We ran GGA-PBEsol on Nb1 O8 V3 (Pmmm, No. 47) (under +1.5% shear between [100] and [010]) and found that its net spin moment is 0.31 Bohr magnetons per atom. When L10 NiFe (P4/mmm, No. 123) is calculated with r²SCAN, the net spin moment is 1.71 Bohr magnetons per atom. As measured, NiFe (alloy, Fm-3m) has a saturation moment per atom of 1.64 μB (magnetic induction).